formula  symmetry  case  functional  remark  result  observed
In2K3Cs9As6  Pm  -  HSE06@PBE  -  calculated band gap 1.01 eV  -
VNbTi2O8  P1  substitutional Zr on the Ti site (site 2 of 2), 1 in 6  r2SCAN  doubtful  net spin moment of the cell 6 μB  -
Ga2Se3(10-11) surface  R-3c  8.0 Å film  PET-OMAD-S (machine-learned potential)  -  surface energy -0.07 J/m2  -
CuLaSb2  P4/nmm  -  PBE  -  volume 25.2 Å³/atom  -
GaInSeTe  P3m1  substitutional As on the Te site (site 2 of 4), 25% As  PBE+D3(BJ)  doubtful  net spin moment of the cell 0.139 μB; largest spin moment on one atom 0.035 μB  -
ZnHgCdS3  P3m1  -  Stillinger-Weber (force field)  -  shear modulus (Hill average) 33.75 GPa; Young's modulus (Hill average) 88.48 GPa; elastic constant C11 127.9 GPa; elastic constant C12 53.28 GPa; elastic constant C13 51.95 GPa; elastic constant C33 131.0 GPa  -
MgSnSSe  R3m  (11-20) surface, 7.8 Å film  PBE  -  calculated smallest direct gap 1.438 eV  -
PtTiSi  I-4m2  neutral Si vacancy, under -0.8% of biaxial strain in the (001) plane (on the ordered crystal's own axes), 24-atom cell, from the pure elements  PET-OMat-S (machine-learned potential)  -  formation energy 3.57 eV  -
NiIrSi2(010) surface  Pmc21  17.9 Å film  PBE  -  surface energy 2.59 J/m2  -
SnPb3O4  Pm  freestanding sheet, 2 layers  HSE06  -  calculated band gap 2.41 eV  -
WNbSi4(100) surface  C2/m  12.1 Å film  PBE  -  work function 4.26 eV  -
GeAsSe  Pnna  freestanding sheet, 2 layers  PBEsol+D3(BJ)  -  electron affinity 3.77 eV  -
C54 TiGe2(010) surface  -  10.8 Å film  LDA  -  density of states within about 0.2 eV of the Fermi level 0.558 states/eV per atom  -
ZnLiSb  F-43m  substitutional S on the Sb site, 1 in 8  PBEsol  -  calculated gap between filled and empty levels 0.000 eV  -
PdFe2Ru(110) surface  P4/mmm  4.2 Å film  PBEsol  not the ground state  work function 4.82 eV  -
ordered In0.5Ga0.5Sb  P3m1  -  SevenNet-l3i5 (machine-learned potential)  -  lowest optical phonon at the zone centre (negative if imaginary) 35.51 cm⁻¹  -
chalcopyrite CuAlSe2  I-42d  -  LDA  -  calculated band gap 0.88 eV  band gap = 2.65 eV (chalcopyrite, 110 K)
CaH12O6Br2  P321  neutral Br vacancy, 42-atom cell  PBEsol  doubtful: the moment doesn't fit the electron count, so bands are partly filled on this k-mesh  net spin moment of the cell 0.853 μB; largest spin moment on one atom 0.018 μB  -
NiCsCl3  P63/mmc  -  PBEsol  -  calculated widest gap near the Fermi level 0.927 eV; calculated gap between filled and empty levels 0.927 eV  optical gap = 3.51 eV (powder, diffuse reflectance)
NiCoGeSi(001) surface  P21  9.2 Å film  PBE  -  surface energy 0.98 J/m2  -
ZrTiO4  P2/c  neutral Ti vacancy, 36-atom cell, from the pure elements  PBE  doubtful: it includes the strain energy of another functional's geometry  formation energy 15.43 eV  -
α-cristobalite SiO2  P41212  neutral O vacancy, 24-atom cell, O-rich  PBEsol+D3(BJ)  doubtful: it includes the strain energy of another functional's geometry  formation energy 5.10 eV  -
Fe2CoPd  P4/mmm  (110) surface, 7.6 Å film  PBEsol  -  work function 4.78 eV  -
TiTa2NbCo8  P3m1  -  r2SCAN  doubtful: it includes the strain energy of another functional's geometry  formation energy -0.10 eV/atom  -
rhombohedral Bi(10-11) surface  R-3m  14.8 Å film  PBEsol  -  mean distance to the nearest neighbour 3.085 Å; distance between the film's outermost nuclei 13.04 Å; shortest distance between two atoms 3.085 Å  -
CsAu3S2  P-3m1  -  PBE  -  hole mass (harmonic mean over directions) 0.688 m_e  -
Pd3PtSi2Ge2  Cmc21  -  r2SCAN  -  volume 15.5 Å³/atom  -
Na4Cl3Br  Immm  Se substituting for Cl (site 1 of 2), under -0.75% of biaxial strain in the (100) plane, 16.7% Se  PBE  -  lattice constant a 5.736 Å; lattice constant b 5.900 Å; lattice constant c 11.45 Å; mean distance from the doped site to its 6 nearest neighbours 2.954 Å; change in volume per atom 1.637 %  -
CSi3  R3m  substitutional In on the Si site (next to 3 C), 1 in 21  PET-OMAD-S (machine-learned potential)  -  substitution energy 0.12 eV  -
GaIn2Sc3N6  R3  -  r²SCAN+D3(BJ)  -  transverse speed of sound in a polycrystal 3.218 km/s; elastic Debye temperature 446.4 K  -
GeCSi4  C2221  -  PET-OMAD-S (machine-learned potential)  -  formation energy 0.08 eV/atom  -
Al6CoIr5  Cmmm  neutral Al on the Ir site (site 3 of 3), 36-atom cell, from the pure elements  PET-OMat-S (machine-learned potential)  -  formation energy 2.46 eV  -